Calculated properties

Cd3S2Se (space group #5) / MACE-MPA-0+D3(BJ) (machine-learned potential) (remark: doubtful) / ΔEf: -0.59 eV atom⁻¹
MoZrN2 (space group #166) / GGA-PBE (remark: doubtful: it includes the strain energy of another functional's geometry) / ΔEf: -1.12 eV atom⁻¹
TaZrC2 (space group #123) / MACE-MPA-0 (machine-learned potential) / ΔEf: -0.78 eV atom⁻¹
HfSiO4 (space group P2) / SevenNet-l3i5+D3(BJ) (machine-learned potential) / ΔEf: -3.03 eV atom⁻¹ [experiment: HfSiO4 (I41/amd): formation enthalpy -2050 kJ/mol, or -3.542 eV/atom (powder, 298 K, drop solution calorimetry)]
Ag7InO4 (space group #12) / GGA-PBE / ΔEf: -0.18 eV atom⁻¹
VTi2HfO8 (space group #3) / GGA-PBE / ΔEf: -2.98 eV atom⁻¹
CdY2P2Br2 (space group #160) / PET-OMat-S (machine-learned potential) / ΔEf: -1.20 eV atom⁻¹
CaMnCoP2 (space group I-4m2) / AM05 (remark: doubtful: it includes the strain energy of another functional's geometry) / ΔEf: -0.93 eV atom⁻¹